DFT results

| Crystal | Symmetry | System | experimental value | Method | Remark | Result |
|---|---|---|---|---|---|---|
| BaSe3 | Cmcm | - | BaSe3 (P-421m): volume = 28.15 Å³/atom (diffraction) | r2SCAN+D4 | - | volume 33.5 Å³ per atom |
| CuCsF3 | P4/mbm | - | - | PBEsol+D3 | doubtful: it includes the strain energy of another functional's geometry | formation energy per atom -2.06 eV per atom |
| GaAl3N2PSb | Amm2 | - | - | r2SCAN meta-GGA | - | average distance between Al and its 2 nearest neighbours 1.982 Å |
| MgO2 | Pa-3 | Se substituting for O, 1 in 32 | - | r2SCAN meta-GGA | - | lattice parameter along the a axis 4.896 Å; avg. dopant–NN distance 1.811 Å; ΔV/V (per-atom volumes) 3.911 % |
| Ni5Sc4Ca | P4/mmm | (101) surface plane, t_film = 12.4 Å | - | DFT (PBEsol) | - | electron work function 3.57 eV |
| AlIn3Se6 | Cm | P on the Se site (site 2 of 6), site fraction 1/18 | - | rVV10 | - | net magnetic moment of the simulation cell (spin only) 1 μB; highest spin magnetic moment among all atomic sites 0.465 μB |
| ZrCaP | P4/nmm | (100) surface plane, t_film = 18.5 Å | - | r2SCAN meta-GGA | - | electron work function 3.45 eV |
| Ti2CN | P-1 | neutral C-site vacancy (site 1 of 2), 24-atom cell, chemical potentials of the pure elements | - | DFT (PBEsol) | - | defect formation energy 0.96 eV |
| Hg2SiGeO6 | R-3 | - | - | DFT (PBEsol) | - | CBM effective mass 0.16 m_0 |
| Pt3TiSi6 | P3m1 | (11-20) surface plane, t_film = 5.7 Å | - | v2-sregTM | - | density of electronic states g(E) within roughly 0.2 eV on either side of the Fermi level 0.435 states/eV per atom |
| CuSc2Y | Cmcm | neutral Sc-site vacancy, supercell size: 32 atoms | - | r2SCAN meta-GGA | - | displacement d_max of the most displaced host atom 0.598 Å |
| Sn7Ge2Si5 | Imm2 | Bi on the Sn site (site 6 of 7), site fraction 1/14 | - | HSE06 hybrid DFT | - | density of electronic states g(E) within roughly 0.4 eV on either side of the Fermi level 0.175 states/eV per atom |
| Ga4TeSeS2 | - | sheet | - | DFT-LDA | - | CBM effective mass 0.20 m_0 |
| LiCN4H2O | P-1 | sheet, number of layers: 1 | - | rVV10 | doubtful | CBM effective mass 5.33 m_0 |
| In4Co2Sc3 | P-6 | Mn on the Co site (6-fold site), site fraction 1/6 | - | r2SCAN+rVV10 | - | density of electronic states g(E) within roughly 0.4 eV on either side of the Fermi level 0.453 states/eV per atom; spin polarisation near the Fermi level -22.75 %; net magnetic moment of the simulation cell (spin only) 6.356 μB; highest spin magnetic moment among all atomic sites 3.973 μB |
| WSTe | F-43m | (001) surface plane, t_film = 15.2 Å | - | HSE06 hybrid DFT | - | theoretical band gap 0.00 eV |
| MoHf4C3N2 | R-3m | neutral Hf-site vacancy (site 1 of 2), supercell size: 30 atoms | - | DFT-LDA | - | density of electronic states g(E) within roughly 0.4 eV on either side of the Fermi level 0.234 states/eV per atom |
| Bi2O2Se | I4/mmm | Si substituting for O, 1 in 10 | - | r2SCAN meta-GGA | - | lattice parameter along the a axis 4.019 Å; c lattice constant 12.37 Å; mean dopant-site bond length (CN = 4) 2.693 Å; ΔV/V (per-atom volumes) 7.267 % |
| GaCoMo | I4mm | (100) surface plane, t_film = 11.0 Å | - | r2SCAN+rVV10 | - | electron work function 3.93 eV |
| In2BaTe4 | I422 | (100) surface plane, t_film = 4.2 Å | - | r2SCAN+D3(BJ)-ATM | - | EA 3.59 eV |
| In2Ge2O7 | Fd-3m | Ca substituting for In, 1 in 8 | - | r2SCAN meta-GGA | - | substitution energy E_sub -1.71 eV |
| In2Te5 | C2/m | sheet, 2L | - | PET-OMAD-S+D3(BJ) (machine-learned potential) | - | cleavage energy E_cl 0.65 J/m^2 |
| InGa2PAs2 | P3m1 | Si substituting for P (site 2 of 2), 1 in 8 | - | MS-B86bl | doubtful: it includes the strain energy of another functional's geometry | substitution energy E_sub 1.40 eV |
| FeSc6Te2 | P-62m | Mn on the Fe site, 16.7% Mn-doped | - | HSE06 hybrid DFT | - | net magnetic moment of the simulation cell (spin only) 15.62 μB; highest spin magnetic moment among all atomic sites 3.555 μB |
| Al5Rh6Hf | Cmmm | (010) surface plane, t_film = 6.3 Å | - | r2SCAN meta-GGA | - | average nearest-neighbor distance 2.597 Å; slab thickness between the outermost nuclei 4.390 Å; min. internuclear distance 2.568 Å |
| GaAlIn4F12 | C2/m | - | - | PET-MAD-S 1.6 (machine-learned potential) | - | Debye temperature from elastic constants 305.9 K |
| Sc3AgAl3Ge2 | P-62m | (10-10) surface, 5.8 Å film | - | r2SCAN meta-GGA | - | density of electronic states g(E) within roughly 0.2 eV on either side of the Fermi level 0.239 states/eV per atom |
| CuRu4Ta3 | Pmmm | - | - | r2SCAN meta-GGA | - | lattice parameter along the a axis 3.229 Å; b 4.309 Å; c lattice constant 8.632 Å |
| Sc4PAsSb2 | P2/m | Te on the As site, site fraction 1/4 | - | r2SCAN meta-GGA | - | density of electronic states g(E) within roughly 0.4 eV on either side of the Fermi level 0.208 states/eV per atom |
| CdHgSeTe | P-4m2 | As substituting for Te (next to 4 Hg), 1 in 8 | - | SOGGA11 | - | substitution energy E_sub 1.52 eV |
| SnV7 | I4/mmm | - | - | DFT (PBEsol) | - | volume 13.9 Å³ per atom |
| CoRuSr2O6 | C2/m | neutral Ru-site vacancy, supercell size: 40 atoms | - | r2SCAN+rVV10 | - | density of electronic states g(E) within roughly 0.4 eV on either side of the Fermi level 0.293 states/eV per atom; spin polarisation near the Fermi level 60.52 %; net magnetic moment of the simulation cell (spin only) 20 μB; highest spin magnetic moment among all atomic sites 2.238 μB |